Calculated properties

formula, symmetry, method, result, experimental value
cubic antiperovskite Sr3SbN, -, HSE06, computed least direct gap 0.95 eV; computed band gap with spin-orbit coupling 0.86 eV, "band gap = 1.15 eV (powder, diffuse reflectance), optical gap = 1.15 eV (at an unstated temperature, by diffuse reflectance, on a powder)"
alpha-PbO, -, HSE06, computed least direct gap 3.23 eV, "smallest direct gap = 2.84 eV (300 K, optical absorption)"
SrCa2WO6, R3, HSE06, computed least direct gap 5.02 eV; density 5.41 g/cm³; energy above competing phases 29 meV/atom, -
Ca1 Co1 I4 Sb1 Sc2, "R3m, rhombohedral", HSE06, computed least direct gap 1.56 eV; computed band gap with spin-orbit coupling 1.24 eV, -
grossite CaAl4O7, -, HSE06, computed least direct gap 5.83 eV, -
Ga1 O3 Sc1, "P63/mmc, hexagonal", HSE06, computed least direct gap 4.82 eV, -
Al2 Sr1 Te4, "I422, tetragonal", HSE06, computed least direct gap 2.32 eV, -
C4 Mg1 O1 Si4, "P-3m1, trigonal", r2SCAN+rVV10, computed least direct gap 3.77 eV, -